With TM, we obtain for GaZr2N (C2/m) a V/N of 15.9 Å³ per atom.
Calculations on InCuSr2O3S (P4/nmm) (under biaxial strain of -0.8% in the (001) plane) with DFT (PBEsol) yield a V/N of 15.8 Å³ per atom.
With MS-PBEl, we obtain for Li4OI2 (I4/mmm) (remark: doubtful: it relaxed to a cell whose proportions differ from the given one's by over 8%) a V/N of 20.1 Å³ per atom.
Calculations on IrScMgSi (F-43m) with DFT-LDA yield a V/N of 14.8 Å³ per atom.
Calculations on C15 V2Ta (under biaxial strain of -0.8% in the (111) plane) with PET-MAD-S 1.6 (machine-learned potential) yield a V/N of 14.8 Å³ per atom. Measurements on unstrained V2Ta (Fd-3m) find a volume of 15.29 Å³/atom (diffraction).
With r2SCAN meta-GGA, we obtain for Mg4SSe2Te (P-4m2) (uniaxial strain ∥ [110]: +1.6%) a V/N of 27.1 Å³ per atom.
Calculations on La2Ga2Te3Se (Pm) with r2SCAN meta-GGA yield a V/N of 28.4 Å³ per atom.
Calculations on rock-salt InN (Fm-3m) (uniaxial strain ∥ [110]: -1.5%) with SevenNet-l3i5 (machine-learned potential) yield a V/N of 13.0 Å³ per atom. As measured, unstrained InN (P63mc) has a volume of 15.39 Å³/atom (diffraction).
With PET-OMAD-S (machine-learned potential), we obtain for InHf3N (Pmmm) a V/N of 17.6 Å³ per atom.
With HSE06 hybrid DFT, we obtain for RhRuZrAg (F-43m) a V/N of 16.2 Å³ per atom.
Calculations on Cs2AlH5 (P4/mmm) with DFT-LDA yield a V/N of 18.1 Å³ per atom.
With DFT (PBEsol), we obtain for HgCd4STe4 (R3m) (-0.8% biaxial strain in the (0001) plane) a V/N of 31.9 Å³ per atom.
Calculations on Na2RbH3 (Immm) (uniaxial strain ∥ [001]: +1.5%) with HSE06 hybrid DFT yield a V/N of 18.6 Å³ per atom.
With HSE06 hybrid DFT, we obtain for Ti3N2 (R-3c) a V/N of 10.9 Å³ per atom.
With PET-OMat-S (machine-learned potential), we obtain for NiCu3 (R-3m) a V/N of 11.5 Å³ per atom.
Calculations on In3MgBa (I-4m2) (under biaxial strain of +1% in the (001) plane) with PBEsol+D3(BJ) yield a V/N of 27.4 Å³ per atom.